Calculated properties

DFT (LDA) gives 4H-ZnS [P63mc] (at 2.5 GPa) a volume of 18.0 Å³/atom. As measured, ZnS (4-layer polytype, P63mc) at ambient pressure has a volume of 19.81 Å³/atom (diffraction). optB86b-vdW predicts that orthorhombic NW [Pnma, no. 62] has a volume of 10.2 Å³/atom. In experiments on NW (P-6m2), the volume is 10.23 Å³/atom (diffraction). DFT-PBEsol gives γ-KNO3 ((10-10) plane strained biaxially by -0.5%) a volume of 15.2 Å³/atom. As measured, unstrained KNO3 (R3m) has a volume of 15.04 Å³/atom (123 K, diffraction). DFT-r2SCAN predicts that LaCoAl5 [P4/mmm] has a volume of 18.5 Å³/atom.